Calculated properties

CsK3Se2 (P-3m1) by HSE => calculated minimum direct energy gap 2.88 eV
rhombohedral lanthanum tungsten nitride by HSE => calculated minimum direct energy gap 2.27 eV [experiment: smallest direct gap 2.2 eV (powder)]
tellurium dibromide (P2_1/c) by HSE => calculated minimum direct energy gap 1.77 eV
K2SnTe5 (I4/mcm) by HSE => calculated minimum direct energy gap 1.06 eV
AgAl3Te5 (P21) by HSE => calculated minimum direct energy gap 2.45 eV
K2SnS3 (Cmc21) by r²SCAN => calculated minimum direct energy gap 2.68 eV
Ag2O13S4 (C2) by HSE => calculated minimum direct energy gap 5.19 eV
ClKO4Os (F-43m) by HSE => calculated minimum direct energy gap 2.99 eV